First-principles data

Q: What does r2SCAN give for MoW₃S₇Te (P3m1)?
A: The hole mass (harmonic mean over directions) is 1.171 m_e.

Task: estimate the r2SCAN result for tantalum cobalt nickel silicide (Ta₂Co₃NiSi₆) (R3m).
Answer: energy of formation -0.32 eV/atom

Q: What does MS-B86bl give for hafnium tantalum selenide (Hf₃TaSe₈) (P3̄m1)?
A: The density of states within about 0.4 eV of the Fermi level is 0.236 states/eV per atom.

Q: What does r²SCAN+D3(BJ) give for C6H4BCl3N2Se (C2/m) (at 4.5 GPa)?
A: The volume is 11.7 Å³/atom.
Measurements on C6H4BCl3N2Se (C2/m) at ambient pressure find a volume of 14.43 Å³/atom (296 K, diffraction).

Q: What does rVV10 give for C34H20F4O2 (P-1) (at 1.5 GPa) (remark: doubtful)?
A: The mean electron mass is 2.07 m_e.

Task: estimate the EAM (force field) result for intermetallic Ta₆PdPt (Pm3̄) (uniaxial strain ε = -1.6% along [111]).
Answer: volume 18.2 Å³/atom

Task: estimate the GFN1-xTB (tight binding) result for Al₇PAs₆ (R3m).
Answer: volume 21.6 Å³/atom

Task: estimate the HSE06 result for Mn4FeRu3Ni4Ga4 (P-43m) (+1.5% uniaxial strain along [111]).
Answer: calculated band gap 0.00 eV